DFT results

r²SCAN predicts that Cd5HgZn2S8 (space group P3m1) has a hole effective mass (harmonic mean over directions) of 0.454 m_0.
GGA-PBEsol predicts that MgZn4S3Te2 (space group Imm2) (+2% uniaxial strain along [100]) (remark: without LO-TO splitting) has a highest-frequency Γ mode without LO–TO splitting of 345 cm⁻¹.
vdW-DF-C09 predicts that TaAu3Zn2 (space group P4/mmm) has a DOS near EF (about ±0.2 eV) of 0.350 states/eV per atom.
GGA-PBEsol gives Mn2CoGa (space group F-43m) (+0.8% biaxial strain in the (111) plane) (remark: doubtful) an atomic volume of 11 Å^3/atom.
HSE06+D3 predicts that Al3GaSe2S2 (space group Pm) has a density ρ of 3.281 g/cm³, a mean nearest-neighbour (NN) spacing of 2.342 Å, an a-axis lattice constant of 6.327 Å, a unit cell dimension b of 3.659 Å, a c lattice constant of 8.396 Å and a lattice parameter β (conventional cell) of 104.0 °.
HSE gives rock-salt ZrC (space group Fm-3m) (-1% uniaxial strain along [111]) (remark: without LO-TO splitting) a highest-frequency Γ mode without LO–TO splitting of 419 cm⁻¹. Experiment gives unstrained ZrC (Fm-3m) a zone-centre TO phonon of 13 THz (zone-centre optical mode, TO and LO not distinguished).
r²SCAN predicts that B2PAs (space group P-4m2) (at 4 GPa) has a volumetric strain of -2.413 %.
GGA-PBEsol gives Mg2PtSi (space group P6_3/mmc) an atomic volume of 17 Å^3/atom. In the lab, it shows a volume of 16.73 Å³/atom (diffraction).
r2SCAN+D3(BJ) gives Sc2WN4 (space group Fddd) an average electron effective mass of 0.40 m_0.
r²SCAN predicts that MgCd2BeSSe3 (space group Pm) has a hole effective mass (harmonic mean over directions) of 0.405 m_0.
PET-OMat-S (machine-learned potential) gives CrB-type YGe (-3.6% uniaxial strain along [100]) a lowest zone-center optical phonon frequency (negative if imaginary) of 94.00 cm⁻¹.
PET-OMAD-S (machine-learned potential) gives ZrTi2Si2 (space group P4/mbm) a lowest zone-center optical phonon frequency (negative if imaginary) of 122.0 cm⁻¹.
GGA-PBEsol predicts that LuPt (space group Cmcm) (on the lattice of YPt) has a lowest zone-center optical phonon frequency (negative if imaginary) of 73.88 cm⁻¹, a dimensionless electron–phonon coupling λel-ph of 0.338 and a mean free path of electrons at 300 K of 8.246 nm.
rVV10 gives Nb4AlC2As (space group P-6m2) (remark: doubtful: it includes the strain energy of another functional's geometry) an E_form of -0.5 eV/atom.
r²SCAN gives SrMg2Pb2 (space group I4/mmm) a bulk modulus K of 33 GPa.
SevenNet-0 (machine-learned potential) gives LiInSSe (space group I2_12_12_1) an atomic volume of 25 Å^3/atom.
r²SCAN gives Cs2BaMgI2Br4 (space group I4/mmm) an atomic volume of 42 Å^3/atom.
MACE-MPA-0 (machine-learned potential) gives TaTi2W3 (space group P4/mmm) (remark: without LO-TO splitting) a highest-frequency Γ mode without LO–TO splitting of 231 cm⁻¹.
r²SCAN gives In4BP2Sb3 (space group R3m) an E_form of 0.0 eV/atom.
PBEsol+DMFT gives VRuIrGa (space group F-43m) a maximum dynamically screened moment of a d shell in the paramagnetic state of 0.833 μ_B, an instantaneous d-shell moment (maximum over sites) of 1.942 μ_B and a ratio of the quasiparticle effective mass to the band mass of 1.713.
r²SCAN predicts that Y2S2Se (space group Immm) (+2.25% shear strain between [010] and [100]) (remark: without LO-TO splitting) has a highest-frequency Γ mode without LO–TO splitting of 309 cm⁻¹.
MACE-MPA-0 (machine-learned potential) predicts that Sr2Ir2AlSi (space group P4mm) has an elastic modulus C44 of 30.26 GPa, a ν_VRH of 0.204, a polycrystalline P-wave velocity of 3.538 km s⁻¹, a polycrystalline transverse sound velocity of 2.158 km s⁻¹ and an elastic Debye temperature θD of 245.2 K.
r²SCAN predicts that Zr2VAl3 (space group R-3m) (-1.2% uniaxial strain along [0001]) (remark: without LO-TO splitting) has a highest-frequency Γ mode without LO–TO splitting of 462 cm⁻¹.
r²SCAN predicts that CuHg2As2O8 (space group P-1) has an E_form of -1.0 eV/atom.
OFR2 gives TiTaGe (space group I4/mmm) a DOS near EF (about ±0.2 eV) of 0.544 states/eV per atom.
GGA-PBEsol gives Cd4Zn2STe5 (space group P3m1) a calculated lowest direct band-gap energy E_dir of 0.186 eV.
vdW-DF2 predicts that Zr3TiP2S4 (space group Pm) has an atomic volume of 22 Å^3/atom.
GGA-PBEsol predicts that SrAsH (space group P2_1/m) (-0.8% biaxial strain in the (010) plane) (remark: without LO-TO splitting) has a highest-frequency Γ mode without LO–TO splitting of 1861 cm⁻¹.
r²SCAN gives scheelite-type HfSiO4 (space group I41/a) (-2.4% biaxial strain in the (110) plane) a c lattice constant of 10.21 Å, a density ρ of 7.948 g/cm³, a mean nearest-neighbour (NN) spacing of 1.717 Å, a minimum first-shell coordination distance d_min of Si of 1.634 Å, a longest Si–neighbour distance in the first coordination sphere of 1.648 Å and a perpendicular strain ε⊥ along the (110) normal of 1.867 %. As measured, unstrained HfSiO4 (scheelite type, I41/a) has a = 4.719, c = 10.433 Å and a density of 7.76 g/cm³.
r²SCAN gives Sc2InGaN4 (space group Cmmm) a calculated band gap of 0.9 eV.
r²SCAN gives Lu4Al3N7 (space group R3m) a lowest zone-center optical phonon frequency (negative if imaginary) of 54.07 cm⁻¹.
DFT-LDA gives Mg2C3 (space group C2/m) (remark: doubtful: it includes the strain energy of another functional's geometry) an E_form of 0.2 eV/atom. When Mg2C3 (Pnnm) is measured, the formation enthalpy is 79.5 kJ/mol (quoted from the NIST-JANAF tables).